DFT results

crystal; symmetry; case; measured; functional; remark; result
Cu; #225; silicon as a solute on the (111) face, unreconstructed (557) slab with close-packed, square-faceted steps and 12.4 Å terraces, Si incorporated into the step edge on Cu lattice sites at 7.6 Å intervals; -; DFT (PBEsol); -; "height h above the ideal (unrelaxed) step edge -0.15 Å; Δx from the unrelaxed step edge (+x towards the lower terrace) -0.19 Å; shortest silicon-copper distance 2.40 Å"
bare W(110) versus amorphous Si3N4 with surface densities of 4.3 nm⁻² NH2 and 4.3 nm⁻² NH; -; initial uptake of SiH2I2 with no inhibitor, under 10 Pa of precursor; -; transition-state theory on r2SCAN+rVV10 (no better than guessing on published processes); "this method missed its lab check on sticking probabilities; first steps on ideal surfaces, not a film's selectivity; one patch of a glass that a learned potential made; the slab has a lower form; this approach missed its lab check on selectivity; uptake on W(110) may be too high"; "lg of the substrate-to-substrate uptake rate ratio, W(110) divided by Si3N4, T = 250 °C 1.6; lg of the substrate-to-substrate uptake rate ratio, W(110) divided by Si3N4, T = 400 °C 2.5; lg of the substrate-to-substrate uptake rate ratio, W(110) divided by Si3N4, T = 550 °C 3.1"
wurtzite-type Al0.67Sc0.33N doped with beryllium on 8.33% of the cation sites and oxygen on 8.33% of the anion sites; -; stress-free, Al28Sc16Be4N44O4 SQS supercell, one configuration; -; DFT (r2SCAN); the same calculation in r2SCAN+rVV10 missed its lab check; "high-frequency dielectric constant perpendicular to the c axis 4.81; high-frequency dielectric constant parallel to the c axis 5.09"
tetragonal ZrO2:Si (P42/nmc, Si at 6.25% of cations); -; coherent with the (111) plane of the polar phase at 0% biaxial strain, in its own most stable orientation, one SQS supercell (Zr30Si2O64); -; r2SCAN+rVV10; not checked against measurements; mean high-frequency relative permittivity 4.96
anatase TiO2; #141; (Y_Ti–H_i) defect complex, minimum-energy configuration at every charge state; -; DFT (r2SCAN); not checked against measurements; "V_rel (q = 0) 17.0 Å³; rate of change of formation energy with (001) in-plane biaxial tensile strain at charge 0 -206 meV/%; rate of change of the formation energy with uniaxial-stress tensile strain along [100], q = 0, lowest value over orientations -126 meV/%; maximum ∂E_form/∂ε over orientations, uniaxial tension along [100] with lateral relaxation, charge state 0 -41 meV/%"
adsorbate-free (111) surface of CoSi2 with Si/Co/Si as its top three atomic layers; -; "surface Si atom (bonded to 3 Co and Si, and to N of the adsorbate; level with the adsorbate-free surface's top heavy atom; one of 2 alike) beside intact adsorbed SiMe2(NMe2)2, areal coverage of 0.91 per square nanometer"; -; r2SCAN on r2SCAN+rVV10 geometries; -; "atoms-in-molecules (AIM) charge on Si in the ground state 0.75 e; atoms-in-molecules (AIM) charge on Si with the core vacancy present and its charge counted -0.10 e"
LiRuIn2; #225; -; a = 6.439 Å (diffraction); DFT (PBEsol); -; a 6.426 Å
hydroxyl-terminated hexagonal La2O3(0001) with a surface OH density of 10.0 nm⁻²; -; "reaction O-H* + O-Hf(NEtMe)3* → (O)2Hf(NEtMe)2* + HNEtMe (later ligand exchange; following O-H* + Hf(NEtMe)4 → O-Hf(NEtMe)3* + HNEtMe; the grafted Hf is bonded to one O and one OH of the surface), 1.20 nm² surface cell"; -; r2SCAN+rVV10; not checked against measurements; "reaction energy including product desorption 0.33 eV; best-site reaction energy, products separated 0.26 eV; ΔE(ads. products), pre-desorption reaction energy -0.53 eV; energy required to desorb the gaseous product 0.86 eV"
diamond cubic Si; -; (In_Si–Vac_Si) defect complex, minimum-energy configuration at every charge state; -; hybrid DFT (HSE06); -; "V_rel (q = 0) -12.0 Å³; minimum dE_f/dε over defect orientations for biaxial tensile strain in the (001) plane, charge state 0 84 meV/%; biaxial strain coefficient of the defect formation energy ((001) plane, tensile positive), highest value over all orientations, charge state 0 110 meV/%; rate of change of the formation energy with uniaxial-stress tensile strain along [110], q = 0, lowest value over orientations -26 meV/%; maximum ∂E_form/∂ε over orientations, uniaxial tension along [110] with lateral relaxation, charge state 0 104 meV/%"
gaseous Ga(SMe)3; -; name: tris(methanethiolato)gallium; -; binary-encounter-Bethe (BEB) theory on Hartree-Fock orbitals with an ωB97M-V threshold; not checked against measurements; "electron-impact total ionization cross section (TICS) at 10 eV 0.450 Å²; electron-impact total ionization cross section (TICS) at 12 eV 1.93 Å²; electron-impact total ionization cross section (TICS) at 15 eV 4.70 Å²; electron-impact total ionization cross section (TICS) at 20 eV 9.82 Å²; electron-impact total ionization cross section (TICS) at 30 eV 16.6 Å²; electron-impact total ionization cross section (TICS) at 50 eV 21.8 Å²"
the reaction Rh(CH2CHCH2)2* → Rh(CH2CHCH2)* + CH2CHCH2* on Si-terminated MnP-type RhSi(011) (axes b < a < c); -; -; -; harmonic transition-state theory on r2SCAN+rVV10//rev-vdW-DF2; the same calculation in rev-vdW-DF2 missed its lab check on barriers; "log10 kf(200 °C) in s⁻¹ 8.0; log10 kf(300 °C) in s⁻¹ 9.0; log10 kf(400 °C) in s⁻¹ 9.7; log10(k_rev/s⁻¹) at 300 °C, per site at unit coverages 3.4"
dissociation of adsorbed SiHBr2 into SiBr2* and H* on Si-terminated Mo3Si(110); -; -; -; rev-vdW-DF2; this method missed its lab check; barrier height from the adsorbed reactant to the transition state 0.45 eV
substitutional Zr_Hf defect at the (100) 180° domain wall of Pca2_1 HfO2; -; with the tetragonal pattern reversed and the polar layers in register, charge 0, defect at (0, 0, 0) of the non-polar parent's cell, one defect per 51 Å² of wall; -; PBEsol on r2SCAN+rVV10 geometries; not checked against measurements; "domain-wall binding energy of the defect (positive = bound) 0.029 eV; absolute energy difference between the two domains 0.000 eV"
amorphous In-Ga-Zn oxide (In:Ga:Zn = 4:2:3); -; "O atom (bonded to 1 In, 2 Ga and 1 Zn; to 1 In, 1 Ga and 1 Zn without the defect; 2.51 Å from the defect) at interstitial H (charge -1; as a hydroxyl; nearest metals Zn at 2.5 Å, In at 2.7 Å, In at 2.7 Å, In at 2.9 Å and Ga at 3.1 Å)"; -; LAK on r2SCAN geometries; "such values missed their lab check; a learned potential made the glass; it may ionize in a larger cell; metals trap two of the electrons, and in HSE06 such forms are almost never as stable as charge +1"; nuclear quadrupole coupling constant C_Q of ¹⁷O 1.97 MHz
wurtzite-type GaN with magnesium substituted on 4.17% and hafnium on 4.17% of the cation sites; -; stress-free, Ga44Mg2Hf2N48 SQS supercell, one configuration; -; DFT (LDA); not checked against measurements; k_t² 2.5 %
parallel bilayer of GaSe-type AlS on H-MoTe2 sliding from AbA BccB to AbA CaaC stacking; -; sites labeled bottom to top, uppercase for anions and lowercase for cations, strained to the same lattice parameter; -; HSE06-D3(BJ) on r2SCAN+rVV10 geometries; not checked against measurements; "change in the electrostatic potential jump, upper minus lower vacuum 0.5 mV; switchable 2D polarisation (half the magnitude of the change in vertical dipole per unit area) 0.002 pC/m"
clean Si(001)-2×1 with a single Sn atom at the nearest non-bonded equivalent surface site; -; reaction BH3(g) → BH2* + H* (dissociative adsorption) at the two atoms of one dimer (bare Si and bare Si), 2.36 nm² surface cell; -; rev-vdW-DF2//r2SCAN+rVV10; not checked against measurements; "E_ads before reaction (negative = bound) -1.94 eV; reaction energy ΔE, separated reactants → product -1.88 eV"
hydrogen-covered silicon (001)-2×1 surface with a single phosphorus atom in the nearest like top-layer site without a bond to the reaction site; -; reaction H* + H* → H2(g) (recombinative desorption) at the two atoms of one dimer (Si-H and Si-H), P not H-terminated, 2.36 nm² slab cell; -; r2SCAN+rVV10; -; "d(H–H) at the TS (bond formed) 0.96 Å; R(Si-H) in the transition-state geometry, shorter of the two bonds broken 1.69 Å; TS bond length of the longer of the two Si–H bonds that are cleaved 2.13 Å; lower bound on the TS imaginary frequency 826 cm⁻¹"
rutile SnO2; -; (N_O–H_i) defect complex, charge +1, spin 1/2, about Cs symmetry, nucleus: O with 1 H at 0.98 Å and 3 Sn at 2.16 to 2.24 Å, 2.72 Å from the atom with the most spin; -; r2SCAN on HSE06 geometries; "a lower, rearranged state exists; in a test radical the isotropic part was over 25% off the all-electron value"; "isotropic ¹⁷O HFCC 5.81 MHz; A_dip(¹⁷O) (A∥ = A_iso + 2A_dip) -0.42 MHz"
surface reaction cyclo[C(C)CCHCHCHCH](a) → CCHCHCHCHCC(a) on the Ru(10-15) facet; -; -; -; harmonic transition-state theory on RPBE//rev-vdW-DF2; -; "log10 kf(200 °C) in s⁻¹ 4.7; log10 kf(300 °C) in s⁻¹ 6.2; log10 kf(400 °C) in s⁻¹ 7.3; common logarithm of the rate constant of the back reaction in s⁻¹ at 300 °C 5.9"
[1-100] symmetric tilt grain boundary with (22-43) boundary plane in hcp Hf; -; -; -; DFT (PBEsol); not checked against measurements; interfacial work of separation 3.45 J m-2
short-circuited Mo(110)/Hf0.5Zr0.5O2(001)/Mo(110) capacitor with a polar Pca2_1 film; -; 8 cation planes thick, ordered alloy, bcc Mo strained to fit the film, abrupt single-domain model, polarization counted from cubic fluorite, with Al in place of all the outermost cations and 1/2 O removed for each outermost cation at its top interface, polarized toward the top interface, planes counted from the interface that the polarization points away from; -; r2SCAN+rVV10; not checked against measurements; "out-of-plane polar off-centering of cations relative to anions in cation plane 2 0.25 Å; out-of-plane polar off-centering of cations relative to anions in cation plane 3 0.26 Å; out-of-plane polar off-centering of cations relative to anions in cation plane 4 0.26 Å; out-of-plane polar off-centering of cations relative to anions in cation plane 5 0.27 Å; out-of-plane polar off-centering of cations relative to anions in cation plane 6 0.27 Å; out-of-plane polar off-centering of cations relative to anions in cation plane 7 0.26 Å"
polar orthorhombic (Pca21) HfO2 with Ca on 3.12% of the cation sites and compensating vacancies on 1.56% of the O sites; -; (111) film at 0% biaxial strain, one quasi-random Hf31CaO63 cell, uniform polarization reversal with the polar and spacer layers swapping roles; -; DFT (r2SCAN); "the same calculation in r2SCAN+rVV10 missed its lab check; another path to the same state is lower; real films switch at far lower fields"; "intrinsic coercive field from the maximum slope of the switching path, forward 13.2 MV/cm; theoretical intrinsic coercivity from the steepest slope of the polarization-reversal path, backward 11.4 MV/cm"
WN; #221; interstitial fluorine (F_i) diffusion, stable configuration: substitutional F on the N sublattice plus the ejected N atom; -; DFT (r2SCAN); "not checked against measurements; the lowest interstitial has a host atom off its site, which may take a high barrier to reach; in the undisturbed crystal it would dissolve less, bind to vacancies much more strongly and perhaps move faster; a lower path may have been missed; reaching this path from the most stable site may cost more"; "3D migration energy barrier Em without zero-point correction 4.68 eV; ZPE-corrected migration barrier for 3D diffusion 4.71 eV"
isolated Pt⁰–Bi⁰ atom pair; -; collision treated classically, repulsive wall only, lowest state found, as a function of relative translational energy; -; scalar-relativistic CCSD(T); not checked against measurements; "momentum-transport cross section for collisions at 100 eV 6.16 Å²; momentum-transport cross section for collisions at 300 eV 4.15 Å²"
amorphous In-Ga-Zn oxide (In:Ga:Zn = 2:1:1); -; "O atom (bonded to 1 In, 1 Ga and 1 Zn; 2.90 Å from the defect) at an O vacancy holding one H (charge +1; as H on metal; the missing O was bonded to 1 In and 2 Ga; nearest metals In at 1.9 Å, Ga at 2.4 Å, Ga at 2.7 Å, Zn at 3.2 Å and Zn at 3.3 Å)"; -; LAK on r2SCAN geometries; "such values missed their lab check; a learned potential made the glass"; nuclear quadrupole coupling constant C_Q of ¹⁷O 4.28 MHz
amorphous InGaZnO_x (In/Ga/Zn molar ratio 4/1/1); -; "O atom (neighbours In at 2.10 Å (which has 5 O), In at 2.17 Å (6 O), In at 2.18 Å (4 O), In at 2.42 Å (6 O); 2.59 Å from the defect) at interstitial H (charge -1; as H on metal; nearest metals In at 1.9 Å, In at 2.0 Å, Ga at 2.8 Å, In at 3.0 Å and In at 3.1 Å)"; -; DFT (r2SCAN); "such values missed their lab check; a learned potential made the glass; usually not the lowest form at this charge"; "nuclear quadrupole coupling constant C_Q of ¹⁷O 2.71 MHz; asymmetry ηQ of the quadrupole coupling tensor 0.59"
gas-phase dissociative ionization e⁻ + SnCl2(NEt2) → SnCl2 + NEt2⁺ (rearranged) + 2 e⁻; -; -; -; ωB97M-V//ωB97X-D3(BJ); not checked against measurements; thermodynamic energy threshold E_thr at 0 K 6.14 eV
clean TaC(100) surface; -; etch step HCl(g) → Cl (on 1 Ta) + H (on 1 C) (HCl breaking its H-Cl bond), 1.29 nm² surface cell; -; rev-vdW-DF2//r2SCAN+rVV10; not checked against measurements; ΔE_rxn (separated reactants → product) -1.22 eV
vacuum-separated ZrO2 (101) slab containing 8 cation planes and constructed from the non-centrosymmetric orthorhombic structure (space group Pca2_1); -; [001] polar axis, 1×2 in-plane cell, 3 F⁻ per 74 Å² cell added to the positive side, each paired with one F replacing O on the negative side; -; r2SCAN+rVV10; not checked against measurements; "ΔE_bulk of the parent phase relative to the m-phase (P21/c) 34.8 meV per cation; vacuum level difference between the polar faces (positive minus negative) 1.19 eV; shift in bulk-based ionization potential from the bare-slab value (averaged over both surfaces) 0.38 eV"
amorphous HfO2 on amorphous Al2O3; -; "Hf atom (bonded to 7 O at 1.99 to 2.62 Å; 0.3 Å into the amorphous HfO2 from the interface) in a stack"; -; r2SCAN ΔSCF on HSE06 geometries; "atoms' shifts narrowly missed their lab check; one small model of the interface; the frozen core made Hf's shifts 21% too large in test molecules"; Hf 4f binding energy shift relative to the average inside the amorphous HfO2 0.61 eV
isolated Sr⁰–La⁰ atom pair; -; lowest state identified, atoms colliding head-on, vs. initial relative kinetic energy; -; scalar-relativistic ωB97M-V; not checked against measurements; "minimum approach distance at an energy of 1 eV 2.591 Å; minimum approach distance at an energy of 3 eV 2.252 Å; minimum approach distance at an energy of 10 eV 1.922 Å; minimum approach distance at an energy of 30 eV 1.610 Å; minimum approach distance at an energy of 100 eV 1.269 Å; minimum approach distance at an energy of 300 eV 0.971 Å"